Computed values

Crystal, Space group, Functional, Cell volume per atom [Å3/atom], observed
Ti2WB2C2, "P-6m2, hexagonal", r2SCAN+rVV10, 9.4, -
NaCa2Co3O9, "P-3c1, trigonal", r2SCAN, 10.1, -
Rb2Cu3O4, "R-3m, rhombohedral", r2SCAN+rVV10, 16.2, -
antifluorite K2O, Fm-3m, r2SCAN+rVV10, 21.1, volume = 22.22 Å³/atom (diffraction)
ThRhH5, "Pmc21, orthorhombic", r2SCAN, 9.4, -
BaFeH8, Amm2, r2SCAN, 9.9, -
ZrTiGa, I4/mmm, r2SCAN, 18.7, -
Zr2CrH6, "I4/mmm, tetragonal", r2SCAN, 8.5, -
Ca5MgSn3, "Imm2, orthorhombic", r2SCAN, 34.1, -
Ag2MnSe2, "P-3m1, trigonal", r2SCAN+rVV10, 20.5, -
Al3V(OH)12, "P1, triclinic", r2SCAN+rVV10, 6.8, -
Sc3As2, "P4/mbm, tetragonal", r2SCAN, 19.8, Sc3As2 (Pnma): volume = 20.49 Å³/atom (diffraction)
K2Nb5O9, "P4/mmm, tetragonal", r2SCAN, 12.9, -
nickel tetrafluoride, "I4/mmm, tetragonal", r2SCAN+U, 11.1, -
VMnCo2, Fm-3m, r2SCAN, 11.9, -
lanthanum oxide, "Pnma, orthorhombic", r2SCAN, 15.9, La2O3 (Ia-3): volume = 18.62 Å³/atom (diffraction)
CaCuP, "P63/mmc, hexagonal", HSEsol, 18.0, -
tellurium tetrafluoride, "P212121, orthorhombic", r2SCAN+rVV10, 15.7, volume = 16.07 Å³/atom (diffraction)
TiCo2Si2, "I4/mmm, tetragonal", r2SCAN, 12.6, -
La2InGe2, "P4/mbm, tetragonal", r2SCAN, 26.6, -
K3SbS4, Cmc21, PBE, 30.8, volume = 29.12 Å³/atom (diffraction)
potassium auride oxide, "Pm-3m, cubic", r2SCAN+rVV10, 27.8, volume = 28.78 Å³/atom (diffraction)
Tl2Pb(SeO4)2, R-3m, r2SCAN+rVV10, 16.0, -
Nd2LuO4Br, "P4/nbm, tetragonal", PBE, 18.8, -